{"compound": "ScCoTiSi2", "space_group": "C2/m", "method": "DFT-PBEsol", "formation enthalpy [eV atom⁻¹]": -0.9}
{"compound": "Cd6ZnS3Te4", "space_group": "R3m, No. 160", "method": "Stillinger-Weber (force field)", "mean atomic volume [Å³/atom]": 29}
{"compound": "C6H6N2O2Te", "space_group": "P-1, No. 2", "method": "M05-2X", "calculated direct gap Eg,dir [eV]": 5.680}
{"compound": "LaLiF4", "space_group": "P4/mmm, No. 123", "method": "DFT-HSE06", "mean atomic volume [Å³/atom]": 14}
{"compound": "AgCl3", "space_group": "R-3m, No. 166", "method": "PET-OMat-S (machine-learned potential)", "bulk elastic modulus [GPa]": 24}
{"compound": "Sr2LuBiO6", "space_group": "C2/m, No. 12", "method": "DFT-r2SCAN", "mean atomic volume [Å³/atom]": 15}
{"compound": "Cd6STe5", "space_group": "P3m1, No. 156", "method": "DFT-HSE06", "calculated direct gap Eg,dir [eV]": 1.200}
{"compound": "Cd3ZnS3Te", "space_group": "P3m1, No. 156", "system": "at 1 GPa", "method": "DFT-PBEsol", "mean atomic volume [Å³/atom]": 25}
{"compound": "C6H10N4O", "space_group": "P-1, No. 2", "system": "at 0.5 GPa", "method": "r2SCAN+D3(BJ)", "mean atomic volume [Å³/atom]": 9, "experiment": "C6H10N4O (P-1) at ambient pressure: volume = 10.34 Å³/atom (123 K, diffraction)"}
{"compound": "Li3LaAs2", "space_group": "P-3m1, No. 164", "method": "r2SCAN+D3(BJ)", "calculated band-gap energy [eV]": 0.8}
{"compound": "Hf2TiIrO8", "space_group": "C2/m, No. 12", "system": "-4.5% biaxial strain in the (001) plane", "method": "DFT (LDA)", "density of states N(E) averaged over approximately EF ± 0.4 eV [states/eV per atom]": 0.447, "spin polarization ratio near the Fermi energy [%]": -14.15, "largest on-site spin moment [Bohr magnetons]": 0.329}
{"compound": "Cd2Zn3S2Se3", "space_group": "Imm2", "method": "DFT-PBEsol", "lattice parameter along the a axis [angstrom]": 4.004, "lattice parameter b [angstrom]": 4.022, "c [angstrom]": 28.77, "density ρ [g/cm3]": 5.177, "avg. NN distance rNN [angstrom]": 2.446}
{"compound": "Ag8Ge", "space_group": "I4/mmm, No. 139", "method": "DFT-r2SCAN", "mean atomic volume [Å³/atom]": 17}
{"compound": "C12H8AgN5S3", "space_group": "C2", "method": "r2SCAN+D3(BJ)", "formation enthalpy [eV atom⁻¹]": 0.1}
{"compound": "ErZrBi", "space_group": "P4/nmm, No. 129", "system": "at 6 GPa", "method": "DFT-PBEsol", "volume strain εV [%]": -7.405}
{"compound": "MnFeCo3Ni3", "space_group": "P4mm, No. 99", "system": "+3.6% biaxial strain in the (001) plane", "method": "MEAM (force field)", "E_strained − E_unstrained [meV/atom]": 20.39, "average in-plane normal stress (+ tensile, − compressive) [GPa]": 7.601}